Simulation summary

HSE06+BSE gives AgO4ScSr2 [P4/mmm, no. 123] an E_b^exc of the direct-exciton ground state of 0.707 eV.

PBEsol gives AlCoRhZr [F-43m, no. 216] (remark: not the ground state) an average volume per atom of 14.5 Å³/atom.

HSE06 predicts that HfO4Sn [Pmn21, no. 31] has a computed smallest direct gap of 4.110 eV.

PET-OMat-S (machine-learned potential) predicts that AsHg3In3P2Se3 [Cm, no. 8] has an average volume per atom of 29.0 Å³/atom.

In experiments on Bi2O6Sr (P-31m), the volume is 15.77 Å³/atom (diffraction). PBEsol gives Bi2O6Sr [P-31m, no. 162] an average volume per atom of 16.0 Å³/atom.

Measurements on unstrained BiO4V (monoclinic scheelite) find a static permittivity of 68 (ceramic, at microwave frequency). PBEsol gives tetragonal scheelite BiO4V ((001) biaxial strain, ε = +1%) an ε(0) of 60.2.

LDA predicts that GaSc2Zn [Fm-3m, no. 225] has an average volume per atom of 17.3 Å³/atom.

HSE06 gives BGa4P4Sb [R3m, no. 160] (at 12 GPa) a density of states within about 0.2 eV of the Fermi energy of 0.089 states/eV per atom.

GAM predicts that As5P3Ta4 [P1, no. 1] has a formation energy per atom of -0.16 eV/atom.

PBEsol gives Al4AuPdY2 [Amm2, no. 38] an elastic Debye temperature θ_D of 385.7 K.

HSE06 gives KRhSe2 [R-3m, no. 166] an average volume per atom of 22.7 Å³/atom.

evGW0@r2SCAN predicts that Al3O6P2Sc3 [C2/m, no. 12] has a computed E_gap of 3.14 eV.

HSE06 gives CoO6Pt3 [Cmmm, no. 65] (at 8 GPa) (remark: not the ground state; without LO-TO splitting) a highest optical phonon frequency at Γ of 808 cm⁻¹.

r2SCAN gives Ag2Se2Sr [P-3m1, no. 164] (remark: doubtful) an ε(0) of 14.1.

LDA gives RuV4W [Cmmm, no. 65] ((001) biaxial strain, ε = -3%) a computed E_gap of 0.00 eV.

r2SCAN+rVV10 predicts that Cd2ClI5Mn [Cm, no. 8] (remark: without LO-TO splitting) has a highest optical phonon frequency at Γ of 199 cm⁻¹.